First-principles data

When wurtzite GaN (P6_3mc) is calculated with r2SCAN+D3, the isotropic modulus of rigidity is 115 GPa, the E_iso is 289 GPa, the aggregate Poisson's ratio is 0.260, the elastic stiffness constant C11 is 368 GPa, the elastic stiffness constant C12 is 137 GPa and the elastic stiffness constant C13 is 98.3 GPa. Experimentally, it has a shear modulus of 120 GPa (isotropic average), a Young's modulus of 308 GPa (single crystal), a Poisson's ratio of 0.23 (wurtzite), a C11 of 390 GPa (wurtzite, single crystal, bulk), a C12 of 145 GPa (single crystal, 300 K) and a C13 of 106 GPa (wurtzite, single crystal, bulk).
When zincblende SZn (F-43m) is calculated with RPBE, the isotropic modulus of rigidity is 32.0 GPa, the E_iso is 81.9 GPa, the aggregate Poisson's ratio is 0.280, the elastic stiffness constant C11 is 88.8 GPa, the elastic stiffness constant C12 is 48.7 GPa and the elastic stiffness constant C13 is 48.7 GPa. In experiments on SZn (F-43m), the shear modulus is 31.2 GPa (β), the Young's modulus is 74.5 GPa (zinc blende), the Poisson's ratio is 0.31 (sphalerite), the C11 is 104.6 GPa (single crystal, 300 K) and the C12 is 65 GPa (cubic, single crystal).